Computed values

According to MEAM (force field), Ti3Pd5 in P4/mmm (pressurized to 20 GPa) has a mean atomic volume of 13.8 Å3/atom.

At the r2SCAN level, Al3PtAu2 in P4/mmm shows a mean atomic volume of 15.5 Å3/atom.

At the MACE-MPA-0 (machine-learned potential) level, Nb2Co3Al in P4/mmm (+4.5% equibiaxial strain in (110)) shows a mean atomic volume of 14.0 Å3/atom.

At the PBEsol level, BaSr2CaSb2O in I4mm shows a mean atomic volume of 30.2 Å3/atom.

At the PET-OMat-S (machine-learned potential) level, ZrCo6Ge4Si2 in P-6m2 (+2% equibiaxial strain in (0001)) shows a mean atomic volume of 13.3 Å3/atom.

At the r2SCAN level, ZrTi3B2 in P1 (ordered P1 structure with 46% unlike-atom pairs) shows a mean atomic volume of 14.0 Å3/atom.

At the PBEsol level, Sc5AsSe4 in Immm shows a mean atomic volume of 19.7 Å3/atom.

At the PBEsol level, Co6PtNi in C2/m (+1.2% strain applied along the [100] axis) shows a mean atomic volume of 11.1 Å3/atom.

According to r2SCAN, Mn6Bi2P in P-62m (AFM stacking of FM (0001) layers) (remark: doubtful) has a mean atomic volume of 18.2 Å3/atom.

At the SOGGA level, Nb5Mo3 in P4/mmm (-0.8% strain applied along the [001] axis) shows a mean atomic volume of 16.4 Å3/atom.

At the r2SCAN level, Rb2CuAgHfTe4 in C222 (pressurized to 2 GPa) shows a mean atomic volume of 31.3 Å3/atom.

According to PET-OMat-S (machine-learned potential), Cr2Hf2C3 in R3m (-1% equibiaxial strain in (10-10)) has a mean atomic volume of 11.5 Å3/atom.

At the r2SCAN+D3(BJ) level, HfZr2STe5 in Cm (+1% equibiaxial strain in (001)) shows a mean atomic volume of 30.1 Å3/atom.

According to PBEsol, LuCuO3 in Pm-3m has a mean atomic volume of 10.3 Å3/atom.

According to PBEsol+U, BaYMn2O6 in P4/mmm has a mean atomic volume of 11.2 Å3/atom. Measurements on BaYMn2O6 (P2) find a volume of 11.58 Å³/atom (diffraction).

According to MACE-MPA-0 (machine-learned potential), Ge2Si3 in Imma (+2% biaxial strain in the (010) plane) has a mean atomic volume of 22.0 Å3/atom.

According to PET-OMat-S (machine-learned potential), Hf3Zr3NiSb2 in P-62m has a mean atomic volume of 21.1 Å3/atom.

According to r2SCAN, Fe2Co in I4/mmm has a mean atomic volume of 11.5 Å3/atom.

According to PET-OMAD-S (machine-learned potential), InGaS3 in P61 (at 4.5 GPa) has a mean atomic volume of 20.7 Å3/atom.

According to MACE-MPA-0 (machine-learned potential), SrCoNiP2 in F222 (I-4m2 order) has a mean atomic volume of 17.0 Å3/atom.

According to r2SCAN, MnNi7 in Fm-3m has a mean atomic volume of 10.8 Å3/atom.

At the PBEsol level, Au2Ag6Bi in Immm shows a mean atomic volume of 18.1 Å3/atom.

According to PBEsol, Cd2Hg3S3Se2 in Imm2 has a mean atomic volume of 26.6 Å3/atom.

According to PBEsol, GeSi10C5 in P3m1 (at 4 GPa) has a mean atomic volume of 12.4 Å3/atom.